intermetallic PtAu3Bi2Sn2 (P3m1, trigonal)
functional: DFT-PBE
volume: 24.6 Å³/atom

spinel cadmium aluminate (Fd-3m, cubic)
functional: DFT-PBE
volume: 10.9 Å³/atom

rock-salt aluminum nitride
functional: DFT-PBE
volume: 8.4 Å³/atom
experiment: AlN (P63mc): volume = 10.43 Å³/atom (diffraction)

LiAgReI6 (lithium silver rhenium iodide) (R3, rhombohedral)
functional: rev-vdW-DF2
volume: 32.5 Å³/atom

3R-tungsten disulphide (R3m, rhombohedral)
functional: rev-vdW-DF2
volume: 18.1 Å³/atom
experiment: volume = 17.74 Å³/atom (diffraction)

Sr2ZrTiO6 (strontium zirconium titanium oxide) (P4/mmm, tetragonal)
functional: MACE-MPA-0+D3(BJ) (machine-learned potential)
volume: 13.3 Å³/atom

HfScN2 (hafnium scandium nitride) (P4/mmm, tetragonal)
functional: DFT (LDA)
volume: 11.0 Å³/atom

Al3B2GaN12Sc6 (P31m, trigonal)
functional: SevenNet-0 (machine-learned potential)
volume: 11.7 Å³/atom

TiTaAl4 (Amm2)
functional: DFT (LDA)
volume: 15.3 Å³/atom

InAlGa2O6 (indium aluminum gallium oxide) (R3, rhombohedral)
functional: DFT (LDA)
volume: 9.9 Å³/atom

Ni (Fm-3m)
functional: revPBE
volume: 11.1 Å³/atom
experiment: volume = 10.94 Å³/atom (293 K, diffraction)

AgPd3 (Pm-3m)
functional: MACE-MPA-0 (machine-learned potential)
volume: 16.0 Å³/atom

B20 nickel monosilicide
functional: DFT-r2SCAN
volume: 11.1 Å³/atom
experiment: NiSi (Pnma): volume = 12.09 Å³/atom (diffraction)

C9Ge5SiSn3 (P31m, trigonal)
functional: SevenNet-0 (machine-learned potential)
volume: 13.5 Å³/atom

TiVNb2O8 (titanium vanadium niobium oxide) (C222, orthorhombic)
functional: DFT-PBEsol
volume: 12.0 Å³/atom

In2GaTe4 (indium gallium telluride) (P3m1, trigonal)
functional: DFT (LDA)
volume: 32.5 Å³/atom

ZrTiN (zirconium titanium nitride) (Pmn21, orthorhombic)
functional: DFT-PBE
volume: 14.3 Å³/atom

HfWN2 (hafnium tungsten nitride) (P-6, hexagonal)
functional: DFT-PBEsol
volume: 11.4 Å³/atom

NSeTa (P21/c, monoclinic)
functional: PET-OMat-S (machine-learned potential)
volume: 14.8 Å³/atom

In2GaAs3 (P3m1)
functional: MACE-MPA-0 (machine-learned potential)
volume: 27.8 Å³/atom

Heusler Co2SnTi
functional: DFT-PBEsol
volume: 13.5 Å³/atom
experiment: volume = 13.91 Å³/atom (diffraction)

S5SeSn3 (Cm, monoclinic)
functional: PET-MAD-S 1.6+D3(BJ) (machine-learned potential)
volume: 23.4 Å³/atom

Al8As7P (Cm, monoclinic)
functional: DFT-r2SCAN
volume: 22.6 Å³/atom

MgGeO3 (magnesium metagermanate) (R32, rhombohedral)
functional: MACE-MPA-0 (machine-learned potential)
volume: 10.0 Å³/atom
experiment: MgGeO3 (C2/c): volume = 10.88 Å³/atom (293 K, diffraction)

HgGaAlTe4 (mercury gallium aluminum telluride) (C2, monoclinic)
functional: SevenNet-0 (machine-learned potential)
volume: 33.6 Å³/atom

Sr2CaF6 (P-3m1)
functional: PBE+D3
volume: 15.6 Å³/atom

spinel ZnIn2O4 (Fd-3m)
functional: PBE+D3(BJ)
volume: 13.1 Å³/atom

ClFLi2 (P4/mmm, tetragonal)
functional: r2SCAN+D3(BJ)-ATM
volume: 12.6 Å³/atom

ottemannite tin sesquisulfide (Pnma, orthorhombic)
functional: DFT-PBEsol
volume: 22.9 Å³/atom
experiment: volume = 23.28 Å³/atom (diffraction)

CdHgTe2 (cadmium mercury telluride) (R3m, rhombohedral)
functional: DFT-PBE
volume: 36.3 Å³/atom

intermetallic NiFe (Pmmn, orthorhombic)
functional: MEAM (force field)
volume: 11.5 Å³/atom
experiment: NiFe (P4/mmm): volume = 11.49 Å³/atom (diffraction)

CsSrCl3 (cesium strontium chloride) (Cm, monoclinic)
functional: rev-vdW-DF2
remark: doubtful
volume: 36.3 Å³/atom